Computed values

## NbSSe [P-6m2]
GFN1-xTB (tight binding) results
volume: 16 Å³/atom

## FeNdO<sub>3</sub> [Pm-3m], P = 5 GPa
rigid-ion Morse (force field) results
remark: not the ground state
volume: 12 Å³/atom
observed: FeNdO3 (Pnma) at ambient pressure: volume = 11.82 Å³/atom (293 K, diffraction)

## TiNi<sub>2</sub>MnO<sub>6</sub> [R3]
PET-OMat-S (machine-learned potential) results
volume: 10 Å³/atom

## GeSi5 [C2/m]
GFN1-xTB (tight binding) results
volume: 22 Å³/atom

## InScN<sub>2</sub> [R-3m]
WC results
volume: 12 Å³/atom

## MoW<sub>2</sub>Ta [P2/m], -2% [010] uniaxial strain
PBE results
volume: 16 Å³/atom

## Cd<sub>3</sub>S<sub>2</sub>Se [P-3m1]
r2SCAN results
volume: 21 Å³/atom

## NbWTe4 [P-6m2], -1% uniaxial strain along [11-20]
rev-vdW-DF2 results
volume: 26 Å³/atom

## Ga<sub>2</sub>NiPt [P4/mmm]
AM05 results
volume: 13 Å³/atom

## Co<sub>3</sub>RuGeSi<sub>3</sub> [R3], +0.8% [11-20] uniaxial strain
PBE results
volume: 12 Å³/atom

## quartz-type GeO<sub>2</sub>
MACE-MPA-0 (machine-learned potential) results
volume: 14 Å³/atom
observed: volume = 13.53 Å³/atom (diffraction)

## B<sub>2</sub>Al<sub>2</sub>P<sub>3</sub>As [Amm2]
PBEsol results
volume: 16 Å³/atom

## Pb<sub>4</sub>MgSSe<sub>4</sub> [I4mm]
PET-MAD-S 1.6 (machine-learned potential) results
volume: 28 Å³/atom

## CoFeB<sub>2</sub> [Pmn2<sub>1</sub>], +0.75% isotropic strain within the (010) plane
MACE-MPA-0 (machine-learned potential) results
volume: 8 Å³/atom

## LaAgHf2O6 [P4/mmm], at 8 GPa
PET-OMat-S (machine-learned potential) results
volume: 13 Å³/atom

## MnFeLiO<sub>4</sub> [Imma]
PBE+U results
volume: 10 Å³/atom